Computed values

| Formula | Symmetry | Case | Theory | Remark | Result | observed |
|---|---|---|---|---|---|---|
| Heusler Ag2DyIn | - | - | DFT (PBEsol) | - | unit-cell parameter a 6.902 angstrom; mass density 9.960 g/cm³; average nearest-neighbor distance ⟨dNN⟩ 2.989 angstrom; separation of the closest pair of atoms 2.989 angstrom | a = 6.87 Å (diffraction) |
| AsN2U2 | P-3m1, No. 164 | - | DFT (PBEsol) | - | electronic density of states near the Fermi level (within about 0.4 eV) 1.699 states/eV per atom; spin polarization around the Fermi energy 56.51 %; largest local magnetic moment (spin contribution) 1.038 Bohr magnetons | ordered moment 1.3 μB (for U, 4.2 K) |
| Pb3SeTe2 | Pmmn | (010) surface, 6.4 Å film | HSE12 | - | calculated band gap 1.81 eV | - |
| N2Zr3 | R3m, No. 160 | (11-20)-oriented surface, film thickness 4.8 Å | DFT (PBEsol) | - | surface formation energy 2.32 J/m^2 | - |
| AlN6NbW4 | P3m1, No. 156 | neutral N vacancy (site 2 of 6), 48-atom supercell, referenced to the pure elements | DFT (PBEsol) | - | defect formation enthalpy ΔHf 1.43 eV | - |
| Pd6Sb2Sn | P-62m, No. 189 | - | v2-sregTM | doubtful | electronic density of states near the Fermi level (within about 0.4 eV) 0.378 states/eV per atom | - |
| La2SnO5 | Pbam | - | HISS | - | calculated band gap 4.64 eV | - |
| Ga5Ti2 | P4/mbm, No. 127 | neutral Ga-on-Ti antisite defect, 42-atom supercell | r2SCAN+SOC | - | electronic density of states near the Fermi level (within about 0.4 eV) 0.476 states/eV per atom | - |
| Sn5GeSi4 | Cm | neutral Ge-on-Si antisite (next to 4 Sn), 30-atom cell | r2SCAN meta-GGA | - | average displacement of first-nearest-neighbor atoms away from the defect site 0.033 angstrom; largest host-atom relaxation distance 0.038 angstrom | - |
| Rh2Ta | Pnma, No. 62 | (001)-oriented surface, film thickness 16.5 Å | r2SCAN meta-GGA | - | average nearest-neighbor distance ⟨dNN⟩ 2.559 angstrom; vertical distance between the film's topmost and bottommost nuclei 14.63 angstrom; separation of the closest pair of atoms 2.425 angstrom | - |
| HfN4Ti2V | P4mm, No. 99 | - | r2SCAN meta-GGA | - | unit-cell parameter a 3.042 angstrom; unit cell dimension c 8.599 angstrom | - |
| Y3Zn2Al3 | Cmcm | - | HSE06 hybrid DFT | - | electronic density of states near the Fermi level (within about 0.4 eV) 0.538 states/eV per atom | - |
| Ge3O8Ti | Pmmm, No. 47 | Sb-on-Ge substitution (site 2 of 3), 1 of 9 replaced | optB86b-vdW | doubtful | total magnetic moment per cell 0.001 Bohr magnetons; largest local magnetic moment (spin contribution) 0.000 Bohr magnetons | - |
| In4PSb3 | R3m, No. 160 | (11-20)-oriented surface, film thickness 11.2 Å | HSE06 hybrid DFT | doubtful: it includes the strain energy of another functional's geometry | surface formation energy 0.40 J/m^2 | - |
| TaMoS3Te | Imm2 | neutral Mo-on-Te antisite, 24-atom cell, from the pure elements | r2SCAN meta-GGA | doubtful: it includes the strain energy of another functional's geometry | defect formation enthalpy ΔHf 2.35 eV | - |
| Ni3Rh | Pmmn, No. 59 | (001)-oriented surface, film thickness 8.8 Å | r2SCAN meta-GGA | - | net magnetization 0.92 μ_B/atom | - |